First-principles data

Within DFT (PBE), monoclinic Pd4ZrCaP4 (C2/m) is found to have a volume of 16 Å³ per atom.
cubic FeSr2I6 (Fm-3m) (under 2 GPa) was studied in PET-OMat-S (machine-learned potential), where its volume equals 33 Å³ per atom.
tetragonal RbCsFCl (P4mm) (+1.5% [110] uniaxial strain) was studied in SevenNet-l3i5 (machine-learned potential), where its volume equals 36 Å³ per atom.
monoclinic CoCu2O3 (P2_1/m) was studied in PBE+U, where its volume equals 11 Å³ per atom. In the lab, CoCu2O3 (Pmmn) shows a volume of 9.98 Å³/atom (diffraction).